Simulation summary

Crystal; Space group; Case; Functional; Remark; Result; expt.
AgCl; P42/mnm; (110) surface, 7.5 Å film; PBEsol; doubtful: the cells may differ in a second way, such as a distortion that only some of them made, so their differences needn't come from the stated change; calculated Eg 1.94 eV; bulk AgCl (Fm-3m): band gap 3.0 eV
Ca2SiO4; C2/c; (001) surface, 14.9 Å film; HSE06; -; electron affinity χ 2.01 eV; -